[HSE06] Ta2WSe4Te2 (P3m1), B_i[0] center, 36-atom supercell (remark: doubtful: the cells may differ in a second way, such as a distortion that only some of them made, so their differences needn't come from the stated change): DOS within ~0.4 eV of E_F = 0.352 states/eV per atom
[r²SCAN] (100)-oriented VTaC2 surface (C2/m), slab thickness = 19.4 Å: surface energy γ = 1.49 J/m²
[r²SCAN] Fe2Bi3SbF16 (Cm): cell volume per atom = 14.6 Å³/atom
[r²SCAN] Ti3MoPt (Cmcm): DOS within ~0.2 eV of E_F = 0.701 states/eV per atom
[MACE-MPA-0 (machine-learned potential)] B6P5As (Cm), neutral As interstitial, 24-atom cell, from the pure elements: formation energy E_f = 7.06 eV
[r²SCAN] Ga2AlNP2 (Cm), In_Ga center (site 1 of 4), 1-in-12 replacement: a-axis lattice constant = 12.36 Å, lattice parameter b = 3.643 Å, unit-cell parameter c = 10.31 Å, mean dopant–neighbour distance over the 4 closest atoms = 2.461 Å, change in cell volume per atom = 1.496 %
[HISS] Pb2HgS2I2 (C2/m): calculated E_g = 3.27 eV
[PBEsol] Sn2GeSe3 (P3m1), neutral Se vacancy (site 3 of 3), 24-atom cell, from the pure elements: formation energy E_f = 2.04 eV
[OFR2] ScCuAlSn (Pmmm): DOS within ~0.4 eV of E_F = 0.362 states/eV per atom
[HSE06] BaSrOsRhO6 (R3): maximum site-projected spin moment = 2.052 Bohr magnetons
[PET-MAD-S 1.6 (machine-learned potential)] RhPd2Cu5 (I4/mmm) (remark: without LO-TO splitting): ω_max(Γ) = 243 1/cm
[rev-vdW-DF2] A15 Nb3In, Au_In center, 25% Au doping: DOS within ~0.4 eV of E_F = 1.238 states/eV per atom
[HSE06] NaCl-type SrS: a-axis lattice constant = 6.035 Å, theoretical density = 3.616 g/cm^3, mean nearest-neighbor separation = 3.018 Å, shortest interatomic distance = 3.018 Å; vs expt.: a = 6.02 Å, density = 3.7 g/cm³ (NaCl type)
[PBEsol] (11-20)-oriented Sc2AsSe surface (R-3m), slab thickness = 5.7 Å: surface energy γ = 1.30 J/m²
[r²SCAN] CaRuP, (100) film, thickness ≈ 12 Å, indices referred to the ordered cell, Mg substituted for the outermost Ca: E_vac − E_F = 4.11 eV
[r²SCAN] Ca3Pd2 (P4/mbm), neutral Ca vacancy (6-fold site), 30-atom cell: average outward breathing displacement of the defect's nearest neighbours = 0.156 Å, largest displacement magnitude among host-lattice atoms = 0.255 Å